First-principles data

[r2SCAN+rVV10 fit to orders] NiHfS2Br2 (space group R-3m), transition: Curie: paramagnetic Curie temperature θ_p by total-energy mapping of magnetic orders = 85 K
[r2SCAN+U+rVV10 fit to orders] corundum-type Cr₂O₃, transition: Néel: paramagnetic Curie temperature θ_p by total-energy mapping of magnetic orders = -180 K, spin-wave bandwidth from exchange constants fitted to magnetic orderings = 61 meV, spin-wave velocity (total-energy mapping) = 12.4 km s⁻¹ [measured: Curie-Weiss temperature -485 K (Al2O3 type)]
[r2SCAN+rVV10 fit to orders] MnNbO₄ (space group I4₁md), transition: Curie: paramagnetic Curie temperature θ_p by total-energy mapping of magnetic orders = 160 K, spin-wave bandwidth from exchange constants fitted to magnetic orderings = 45 meV, spin wave stiffness coefficient from exchange constants fitted to spin configurations = 20 meV Å² [measured: MnNbO4 (rutile, P42/mnm): Curie-Weiss temperature -60 K (fit 78 to 295 K, magnetic susceptibility)]
[r2SCAN+rVV10 fit to orders] CrBr₂ (space group C2/m), transition: Néel: paramagnetic Curie temperature θ_p by total-energy mapping of magnetic orders = -108 K [measured: Curie-Weiss temperature -173 K (with the field in the plane of the layers, from the magnetic susceptibility, on a single crystal)]
[r2SCAN fit to orders] CrSBr (space group P4₂/mmc), transition: Curie: paramagnetic Curie temperature θ_p by total-energy mapping of magnetic orders = 262 K, spin-wave bandwidth from exchange constants fitted to magnetic orderings = 66 meV, spin wave stiffness coefficient from exchange constants fitted to spin configurations = 26 meV Å² [measured: CrSBr (Pmmn): highest magnon energy 45 meV (roughly, by inelastic neutron scattering, on single crystals)]
[r2SCAN+rVV10 fit to orders] CrTeI (space group I4₁md), transition: Curie: paramagnetic Curie temperature θ_p by total-energy mapping of magnetic orders = 523 K, spin-wave bandwidth from exchange constants fitted to magnetic orderings = 151 meV, spin wave stiffness coefficient from exchange constants fitted to spin configurations = 126 meV Å²
[r2SCAN fit to orders] cubic CrN, transition: Néel: paramagnetic Curie temperature θ_p by total-energy mapping of magnetic orders = -1493 K